Crystal  Space group  Case  measured  Theory  Remark  Result
CsCl-type ScPd  -  -  formation enthalpy -179 kJ/mol, or -0.926 eV/atom  vdW-DF2  -  formation energy -0.93 eV/atom
double perovskite Sr<sub>2</sub>YTaO<sub>6</sub>  -  -  -  r2SCAN0  -  formation energy -3.50 eV/atom
B20 CoSi  P213  -  C11 345.3 GPa (single crystal, 300 K), C12 133.2 GPa (single crystal, 6.5 K, sound velocities)  GGA-PBEsol  -  isotropic shear modulus 128 GPa; isotropic Young's modulus 326 GPa; isotropic Poisson's ratio 0.275; elastic constant C11 407 GPa; elastic constant C12 160 GPa; elastic constant C13 160 GPa
RbPSe6  Pca21  -  a = 11.776, b = 6.858, c = 11.46 Å (293 K, diffraction, on the paper's own axes)  B3LYP  it relaxed far from the starting structure  lattice constant a 12.573 Å; lattice constant b 7.451 Å; lattice constant c 12.741 Å
LuCo<sub>3</sub>B<sub>2</sub>  P6/mmm  -  a = 4.959, c = 3.035 Å (298 K)  AM05  -  lattice constant a 4.875 Å; lattice constant c 2.992 Å
phenakite (Be<sub>2</sub>SiO<sub>4</sub>)  -  -  band gap 8.5 eV (single crystal, 300 K, estimate from VUV reflection and luminescence excitation spectra)  GGA-PBE  -  calculated band gap 5.82 eV
AlB2-type MgB2  P6/mmm  -  -  optB86b-vdW  the same as without the splitting, since it is a metal in optB86b-vdW  highest phonon at Γ with LO-TO splitting 682 cm⁻¹
spinel ZnGa<sub>2</sub>O<sub>4</sub>  Fd-3m  -  -  r²SCAN  -  formation energy -1.99 eV/atom
Tl<sub>4</sub>Ta<sub>2</sub>S<sub>11</sub>  P-1  -  -  HSE06, corrected for spin-orbit coupling  -  formation energy -0.61 eV/atom
rock-salt ThN  Fm-3m  -  volume 17.01 Å³/atom (diffraction)  PET-OMat (a learned potential that was trained on PBE), at its own relaxed structure and not DFT's  -  volume 17.3 Å³/atom
ZnSeO<sub>3</sub>  Pbca  -  ZnSeO3 (β): formation enthalpy -652.7 kJ/mol (298 K, approximate, derived from dissolution enthalpy, acid solution calorimetry)  optB86b-vdW  -  formation energy -1.17 eV/atom
ScMn<sub>2</sub> Laves phase  -  -  -  LDA  -  spin moment of Mn 0.00 μB
β-LiGaO<sub>2</sub>  -  -  -  GGA-PBEsol  -  formation energy -2.07 eV/atom
BiSeI  Pnma  at the r2SCAN+rVV10 geometry  BiSeI (Pnma): smallest direct gap 1.39 eV (film, room-temperature photoluminescence peak)  HISS  -  calculated least direct gap 2.45 eV
NaCl-type RbBr  -  -  bulk modulus 13.8 GPa  vdW-DF2  -  bulk modulus 14 GPa
full-Heusler Ru<sub>2</sub>TiGe  -  -  -  PET-OMATPES (a learned potential that was trained on r2SCAN), at its own relaxed structure and not DFT's  -  formation energy -0.76 eV/atom
tetragonal BaTiO<sub>3</sub>  -  -  smallest direct gap 3.05 eV (tetragonal, single crystal, 298 K, from k^2 extrapolation, optical absorption edge)  B3LYP  -  calculated least direct gap 4.29 eV
crocoite (PbCrO<sub>4</sub>)  -  -  band gap 2.3 eV (monazite, monoclinic P21/n, optical absorption)  PBE0  -  calculated least direct gap 3.90 eV
NaCl-type SmS  -  4f states included as valence states  band gap 0.2 eV (semiconducting, 4f-5d separation)  PBE0  -  calculated band gap 0.67 eV
NH<sub>4</sub>Cl phase III  -  -  -  r²SCAN  -  volume 9.3 Å³/atom
RbAg2SbS4  P3221  on the r2SCAN+rVV10 structure  -  r2SCAN0  -  calculated band gap 2.63 eV
MnNb2O6  Pbcn  -  a = 14.424, b = 5.761, c = 5.084 Å (diffraction, on the paper's own axes)  GGA-PBE  -  lattice constant a 14.447 Å; lattice constant b 5.823 Å; lattice constant c 5.098 Å
h-LuMnO<sub>3</sub>  P6<sub>3</sub>cm  -  -  revPBE  -  elastic constant C33 307 GPa; elastic constant C44 91.1 GPa; elastic constant C66 53.3 GPa
GdAg<sub>2</sub>  I4/mmm  -  volume 21.84 Å³/atom (diffraction)  RPBE  -  volume 23.4 Å³/atom